## orthorhombic Rb5Cd2Tl11 [Amm2, No. 38]
DFT-r2SCAN results
PDOS(E_F) of cadmium 4d orbitals per eV per atom of Cd: 0.007
PDOS(E_F) of thallium 6s orbitals per eV per atom of Tl: 0.036
PDOS(E_F) of thallium 6p orbitals per eV per atom of Tl: 0.32

## CoPdP [P4/nmm]
DFT-r2SCAN results
principal EFG component V_zz at the Co site: -1.73 ×10²¹ V/m²
electric field gradient asymmetry η at the cobalt nucleus: 0.00
Co quadrupolar coupling magnitude: 17.6 MHz
position of the highest-frequency peak in the cobalt NQR spectrum: 3.77 MHz
principal EFG component V_zz at the P site: -1.46 ×10²¹ V/m²
electric field gradient asymmetry η at the phosphorus nucleus: 0.00

## monoclinic C8H8FNO [Cc, No. 9]
r2SCAN + SOC results
valence-band spin-splitting energy: 0.00 meV
conduction-electron spin splitting: 0.00 meV

## tetragonal CsNi(CN)2Br [I4/mmm, No. 139]
r2SCAN shifted to the HSE06 gap results
RI (long-wavelength limit): 1.80
electronic contribution to the dielectric constant: 3.25
n at 589 nm: 1.85
zero-frequency electronic birefringence Δn(0): 0.023
birefringence (λ = 589 nm): 0.077
Abbe number: 20

## triclinic Bi6RuO12 [P-1, No. 2]
DFT-r2SCAN results
Pugh's ratio B/G: 3.26
longitudinal sound velocity v_L: 3.55 km s⁻¹
transverse speed of sound: 1.65 km s⁻¹
average speed of sound: 1.86 km s⁻¹
Debye temperature: 225 K
glass limit of κ_lat: 0.63 W/m·K

## orthorhombic Bi2CdGeO6 [Pbcn, No. 60]
DFT-r2SCAN results
calculated minimum direct band gap: 2.45 eV
calculated E_gap with SO coupling: 2.27 eV

## tetragonal NiPtCu6 [P4/mmm, No. 123]
DFT-r2SCAN results
unscreened free-electron (Drude) plasma energy: 6.11 eV
Q_LSP (−ε′/ε″) at 633 nm: 0.55
solar absorptance of an opaque sample: 32 %
daylight transmission at 10 nm thickness: 25 %
spectral extent of optical hyperbolicity: 0.00 eV
absorptive part ε_2 of the interband dielectric function averaged from 800 to 2500 nm: 33

## tetragonal Y2Ni3CuSi4 [P-4m2, No. 115]
DFT-r2SCAN results
C11: 260 GPa
C12: 58.2 GPa
C13: 109 GPa
C33: 230 GPa
C44: 93.1 GPa
C66: 59.3 GPa

## monoclinic Ti4PS5 [C2/m, No. 12]
DFT-r2SCAN results
cell volume per atom: 17.9 Å³ per atom

## rhombohedral YbPuO4 [R-3m, No. 166]
r2SCAN+U results
E_form: -3.35 eV atom⁻¹

## TiSeS [R3m]
r2SCAN+rVV10 results
C11: 125 GPa
C12: 27.6 GPa
C13: 9.8 GPa
C33: 38.6 GPa
C44: 3.9 GPa
C14: -1.1 GPa

## monoclinic V2O3 [P2_1/c, No. 14]
r2SCAN+U results
calculated E_g: 1.00 eV
experimental value: V2O3 (monoclinic, antiferromagnetic insulator, C2/c): band gap 0.75 eV (single crystal, optical conductivity)

## orthorhombic Sr4Cu3Zn [Pmm2, No. 25]
DFT-r2SCAN results
worst-axis resistivity scaling figure of merit ρ_0 × λ: 31.9 ×10⁻¹⁶ Ω m²

## hexagonal ordered Ba0.5Sr0.5GaGe [P6_3/mmc, No. 194]
DFT-r2SCAN results
C11: 111 GPa
C12: 21.6 GPa
C13: 23.8 GPa
C33: 77.7 GPa
C44: 38.9 GPa

## triclinic C3H9ClN4O7 [P-1, No. 2]
DFT-HSE06 results
calculated E_g: 3.86 eV

## triclinic Ag2BiCuF8 [P-1, No. 2]
DFT-r2SCAN results
abs(m_spin) on Ag (SOC): 0.30 μB
abs(m_spin) on Cu (SOC): 0.70 μB